{"formula": "L12 Ni3Ge", "sg": "Pm-3m", "case": "+2.4% uniaxial strain along [111]", "xc": "r2SCAN meta-GGA", "mean Fermi velocity ⟨v_F⟩ [10⁵ m/s]": 1.677, "orientationally averaged unscreened plasma frequency [eV]": 1.887, "ab-plane unscreened plasma frequency [eV]": 1.882, "unscreened plasma frequency along c [eV]": 1.897, "ρ_0λ averaged over transport directions [10⁻¹⁶ Ω m²]": 23.95, "bulk resistivity × MFP, basal plane [10⁻¹⁶ Ω m²]": 23.64}
{"formula": "BInTi2", "sg": "P63/mmc", "xc": "MACE-MPA-0 (machine-learned potential)", "ΔH_f [eV per atom]": -0.40}
{"formula": "calcite-type InBO3", "sg": "R-3c", "xc": "PBE0", "computed band gap E_g [eV]": 5.46, "measured": "band gap = 5.3 eV (calcite type, powder)"}
{"formula": "2H-AlP", "xc": "DFT (PBE)", "orientationally averaged effective hole mass (harmonic average) [m_e]": 0.433}
{"formula": "Ti3Ru2Al", "sg": "P4/mmm", "xc": "DFT (PBEsol)", "DOS within ~0.2 eV of E_F [states/eV per atom]": 0.622, "shear modulus (VRH average) [GPa]": 80.00, "polycrystalline Young's modulus (Hill) [GPa]": 208.7, "stiffness matrix element C11 [GPa]": 317.6, "stiffness matrix element C12 [GPa]": 105.5, "stiffness matrix element C13 [GPa]": 149.8}
{"formula": "CuNiSn", "sg": "P3m1", "xc": "DFT (PBEsol)", "ΔH_f [eV per atom]": 0.24}
{"formula": "CaCuO2", "sg": "P4/mmm", "case": "at 5 GPa", "xc": "DFT (PBEsol)", "DOS within ~0.2 eV of E_F [states/eV per atom]": 0.172, "mean Fermi velocity ⟨v_F⟩ [10⁵ m/s]": 6.777, "orientationally averaged unscreened plasma frequency [eV]": 4.443, "ab-plane unscreened plasma frequency [eV]": 5.420, "unscreened plasma frequency along c [eV]": 0.674, "ρ_0λ averaged over transport directions [10⁻¹⁶ Ω m²]": 17.73}
{"formula": "CSi3", "sg": "Fmm2", "xc": "DFT (PBE)", "DOS within ~0.2 eV of E_F [states/eV per atom]": 0.259, "mean Fermi velocity ⟨v_F⟩ [10⁵ m/s]": 6.366}
{"formula": "C2MoV", "sg": "P-3m1", "xc": "DFT (PBEsol)", "remark": "without LO-TO splitting", "highest optical phonon frequency at Γ [cm-1]": 691}
{"formula": "TaSiC2", "sg": "P-4m2", "xc": "DFT (PBEsol)", "mass density [g/cm^3]": 7.915, "average distance from each atom to its closest neighbor [Å]": 1.962, "unit-cell parameter a [Å]": 3.204, "unit-cell parameter c [Å]": 4.762, "⟨d⟩ from the Ta site to its 4 NNs [Å]": 2.071}
{"formula": "C2Hf2NZr", "sg": "P-3m1", "case": "fixed Hf2TaC2N cell", "xc": "DFT (PBE)", "DOS within ~0.2 eV of E_F [states/eV per atom]": 0.162}
{"formula": "AgCuO", "sg": "Cmme", "xc": "PET-OMAD-S (machine-learned potential)", "cell volume per atom [Å^3/atom]": 14.8}
{"formula": "BGaP2", "sg": "R3m", "case": "uniaxial strain ε = +3% along [11-20]", "xc": "DFT (PBEsol)", "bulk elastic modulus [GPa]": 104}
{"formula": "3C-SiC", "sg": "F-43m", "case": "+3% biaxial strain in the (110) plane", "xc": "RPBE", "orientationally averaged effective hole mass (harmonic average) [m_e]": 0.487, "E_strained − E_unstrained [meV per atom]": 29.87, "avg. in-plane stress (+ = tension) [GPa]": 14.33, "measured": "unstrained SiC (3C, F-43m): hole mass = 0.45 m_e"}
{"formula": "α-Mg3Sb2", "case": "uniaxial strain ε = -0.5% along [11-20]", "xc": "r2SCAN meta-GGA", "remark": "without LO-TO splitting", "highest optical phonon frequency at Γ [cm-1]": 252}
{"formula": "CsCl-type MgPd", "xc": "DFT-LDA", "DOS within ~0.2 eV of E_F [states/eV per atom]": 0.427, "orientationally averaged unscreened plasma frequency [eV]": 7.629, "ρ_0λ averaged over transport directions [10⁻¹⁶ Ω m²]": 8.011}
{"formula": "hexagonal La2O3", "case": "uniaxial strain ε = +0.5% along [11-20]", "xc": "DFT (PBEsol)", "unit-cell parameter a [Å]": 3.901, "unit-cell parameter c [Å]": 6.028, "mass density [g/cm^3]": 6.783, "average distance from each atom to its closest neighbor [Å]": 2.415, "distance from oxygen to the closest atom in its first coordination shell [Å]": 2.349, "largest O–ligand distance in the first coordination shell [Å]": 2.708, "measured": "unstrained La2O3 (P-3m1): a = 3.938 Å, density = 6.51 g/cm³ (approximate)"}
{"formula": "PtS", "sg": "P42/mmc", "xc": "HSE06@PBE", "computed band gap E_g [eV]": 1.54, "measured": "optical gap = 0.8 eV (300 K, direct)"}
{"formula": "SrLa3Bi2", "sg": "Immm", "xc": "r2SCAN meta-GGA", "mass density [g/cm^3]": 7.222, "average distance from each atom to its closest neighbor [Å]": 3.370, "unit-cell parameter a [Å]": 4.776, "b [Å]": 4.852, "unit-cell parameter c [Å]": 18.30, "average distance between Sr and its 5 nearest neighbours [Å]": 3.423}
{"formula": "Al2NP", "sg": "R3m", "case": "-2.4% biaxial strain in the (0001) plane", "xc": "vdW-DF-C09", "cell volume per atom [Å^3/atom]": 14.7}
{"formula": "galena (PbS)", "sg": "Fm-3m", "xc": "DFT-LDA", "cell volume per atom [Å^3/atom]": 24.5, "measured": "volume = 26.06 Å³/atom (250 K, diffraction)"}
{"formula": "L12 Ir3Ta", "xc": "DFT (PBEsol)", "cell volume per atom [Å^3/atom]": 14.7, "measured": "volume = 14.67 Å³/atom (diffraction)"}
{"formula": "AlMo3", "sg": "P4/mmm", "xc": "DFT (PBEsol)", "shear modulus (VRH average) [GPa]": 77.44, "polycrystalline Young's modulus (Hill) [GPa]": 208.4, "stiffness matrix element C11 [GPa]": 299.9, "stiffness matrix element C12 [GPa]": 176.0, "stiffness matrix element C13 [GPa]": 190.8, "stiffness matrix element C33 [GPa]": 308.3}
{"formula": "MoNiTiW", "sg": "F-43m", "xc": "rSCAN", "DOS within ~0.2 eV of E_F [states/eV per atom]": 1.213, "mean Fermi velocity ⟨v_F⟩ [10⁵ m/s]": 2.816}